Calculated properties

1. MgCd₃Mn₄O₈ (P3m1): CHGNet 0.3.0 (machine-learned potential) (remark: not the ground state) shear modulus (Hill average) 18.34 GPa, Young's modulus (Hill average) 50.81 GPa, elastic constant C11 99.98 GPa, elastic constant C12 62.84 GPa, elastic constant C13 59.88 GPa, elastic constant C33 99.00 GPa
2. wurtzite SiGe (P63mc): PET-OMAD-S (machine-learned potential) shear modulus (Hill average) 47.14 GPa, Young's modulus (Hill average) 117.4 GPa, energy relative to the zinc blende structure 3.91 meV/atom
3. Sn₃S₂Se (P3̄m1), in the Pb₃S₂Se lattice: DFT-PBEsol shear modulus (Hill average) 28.53 GPa, Young's modulus (Hill average) 69.71 GPa, elastic constant C11 77.76 GPa, elastic constant C12 20.19 GPa, elastic constant C13 27.89 GPa, elastic constant C33 68.34 GPa
4. YReIr₂Si₂ (Cmmm): PET-OMat-S (machine-learned potential) shear modulus (Hill average) 94.15 GPa, Young's modulus (Hill average) 244.5 GPa, Poisson's ratio (Hill average) 0.298, longitudinal speed of sound in a polycrystal 5.242 km/s, transverse speed of sound in a polycrystal 2.809 km/s, elastic Debye temperature 366.1 K
5. Ga₅P₃AsSb (Cm): PET-OMAD-S (machine-learned potential) shear modulus (Hill average) 36.45 GPa, Young's modulus (Hill average) 92.63 GPa, Poisson's ratio (Hill average) 0.271, Vickers hardness (empirical estimate) 5.503 GPa, longitudinal speed of sound in a polycrystal 4.920 km/s, transverse speed of sound in a polycrystal 2.759 km/s
6. Co₃GeSi₄ (R3): GFN1-xTB (tight binding) shear modulus (Hill average) 21.29 GPa, Young's modulus (Hill average) 60.85 GPa, elastic constant C11 188.6 GPa, elastic constant C12 128.4 GPa, elastic constant C13 119.8 GPa, elastic constant C33 175.3 GPa
7. In₂GaSb₃ (I4̄m2): DFT-PBEsol (remark: doubtful) shear modulus (Hill average) 21.64 GPa, Young's modulus (Hill average) 56.00 GPa, elastic constant C11 75.58 GPa, elastic constant C12 25.12 GPa, elastic constant C13 34.80 GPa, elastic constant C33 66.68 GPa
8. PtNi3Si8 (Cmmm): PET-OMat-S (machine-learned potential) shear modulus (Hill average) 25.14 GPa, Young's modulus (Hill average) 71.20 GPa
9. CdHgZn2S4 (Cm): PET-MAD-S 1.6 (machine-learned potential) shear modulus (Hill average) 20.75 GPa, Young's modulus (Hill average) 56.13 GPa, Poisson's ratio (Hill average) 0.353, longitudinal speed of sound in a polycrystal 4.158 km/s, transverse speed of sound in a polycrystal 1.984 km/s, elastic Debye temperature 235.2 K
10. Zr₂MoN₃ (Immm): SevenNet-l3i5 (machine-learned potential) shear modulus (Hill average) 91.69 GPa, Young's modulus (Hill average) 245.8 GPa, Poisson's ratio (Hill average) 0.341, longitudinal speed of sound in a polycrystal 7.091 km/s, transverse speed of sound in a polycrystal 3.487 km/s, elastic Debye temperature 512.6 K
11. BaMg₂Bi₂ (P3̄m1): DFT-PBE shear modulus (Hill average) 20.79 GPa, Young's modulus (Hill average) 51.24 GPa, elastic constant C11 60.44 GPa, elastic constant C12 18.10 GPa, elastic constant C13 18.16 GPa
12. iron(II) fluoride (P4₂/mnm): DFT-PBEsol shear modulus (Hill average) 32.83 GPa, Young's modulus (Hill average) 89.72 GPa, largest spin moment on one atom 3.573 μB; vs observed: ordered moment = 4 μB (for Fe, 23 K)
13. indium nitride: PET-OMAD-S+D3(BJ) (machine-learned potential) shear modulus (Hill average) 49.68 GPa, Young's modulus (Hill average) 133.1 GPa, elastic constant C11 209.8 GPa, elastic constant C12 112.0 GPa, elastic constant C13 94.81 GPa, elastic constant C33 221.3 GPa; vs observed: C12 = 104 GPa (298 K); InN (P63mc): C11 = 225 GPa (film, grazing-incidence inelastic x-ray scattering), C13 = 108 GPa (film, grazing-incidence inelastic x-ray scattering), C33 = 265 GPa (film, grazing-incidence inelastic x-ray scattering)
14. zinc oxide: PET-MAD-S 1.6 (machine-learned potential) shear modulus (Hill average) 41.11 GPa, Young's modulus (Hill average) 112.9 GPa, elastic constant C11 206.8 GPa, elastic constant C12 129.0 GPa, elastic constant C13 111.1 GPa, elastic constant C33 219.3 GPa; vs observed: shear modulus = 45 GPa (wurtzite), Young's modulus = 126 GPa (wurtzite, single crystal, average computed from measured stiffnesses), C11 = 209.7 GPa (single crystal), C12 = 117.7 GPa (hexagonal), C13 = 105.1 GPa (single crystal, 300 K), C33 = 209.5 GPa (wurtzite, 298 K)
15. CsScF₄ (I4̄m2), in the CsGaF₄ lattice: DFT-PBEsol shear modulus (Hill average) 9.41 GPa, Young's modulus (Hill average) 25.00 GPa, elastic constant C11 43.01 GPa, elastic constant C12 16.99 GPa, elastic constant C13 18.80 GPa, elastic constant C33 27.26 GPa
16. ZrCo₂H₄ (I4₁/a): MACE-MPA-0 (machine-learned potential) shear modulus (Hill average) 65.34 GPa, Young's modulus (Hill average) 173.4 GPa, elastic constant C11 254.0 GPa, elastic constant C12 129.4 GPa, elastic constant C13 118.6 GPa, elastic constant C33 263.8 GPa
17. Au (Fm-3m): EAM (force field) shear modulus (Hill average) 27.54 GPa, Young's modulus (Hill average) 78.31 GPa, elastic constant C11 186.5 GPa, elastic constant C12 157.5 GPa, elastic constant C44 42.21 GPa; vs observed: shear modulus = 28.5 GPa (polycrystal, hard-drawn), Young's modulus = 80 GPa (fcc, 293 K), C11 = 186 GPa (single crystal, 298 K, adiabatic), C12 = 157 GPa (fcc, single crystal, 298 K), C44 = 42 GPa (fcc)
18. InCuSc₂O₄ (P6̄m2): MACE-MPA-0 (machine-learned potential) shear modulus (Hill average) 52.99 GPa, Young's modulus (Hill average) 140.2 GPa, elastic constant C11 219.6 GPa, elastic constant C12 73.67 GPa, elastic constant C13 66.66 GPa, elastic constant C33 359.1 GPa
19. Mg₅Se₂Te₃ (I4̄m2): PET-OMAD-S+D3(BJ) (machine-learned potential) shear modulus (Hill average) 10.73 GPa, Young's modulus (Hill average) 29.70 GPa, elastic constant C11 61.31 GPa, elastic constant C12 29.14 GPa, elastic constant C13 38.33 GPa, elastic constant C33 51.03 GPa
20. GeSi₄C₅ (I4̄m2): DFT-PBEsol shear modulus (Hill average) 178.4 GPa, Young's modulus (Hill average) 419.1 GPa, elastic constant C11 487.7 GPa, elastic constant C12 24.10 GPa, elastic constant C13 133.7 GPa
21. FeCo₂Ni (C2/m): EAM (force field) shear modulus (Hill average) 45.25 GPa, Young's modulus (Hill average) 124.5 GPa, Poisson's ratio (Hill average) 0.376, longitudinal speed of sound in a polycrystal 5.148 km/s, transverse speed of sound in a polycrystal 2.296 km/s, elastic Debye temperature 344.3 K
22. InGa₄P₂Sb₃ (R3m): PET-OMat-S (machine-learned potential) shear modulus (Hill average) 29.83 GPa, Young's modulus (Hill average) 74.80 GPa, elastic constant C11 95.27 GPa, elastic constant C12 31.77 GPa, elastic constant C13 23.76 GPa, elastic constant C33 106.6 GPa
23. PdPt₅ (P6̄m2): EAM (force field) shear modulus (Hill average) 60.85 GPa, Young's modulus (Hill average) 169.4 GPa, elastic constant C11 384.9 GPa, elastic constant C12 242.3 GPa, elastic constant C13 193.3 GPa, elastic constant C33 347.7 GPa
24. CdHg₄SSe₄ (Imm2): Stillinger-Weber (force field) shear modulus (Hill average) 22.09 GPa, Young's modulus (Hill average) 58.34 GPa, Poisson's ratio (Hill average) 0.321, longitudinal speed of sound in a polycrystal 3.308 km/s, transverse speed of sound in a polycrystal 1.700 km/s, elastic Debye temperature 187.9 K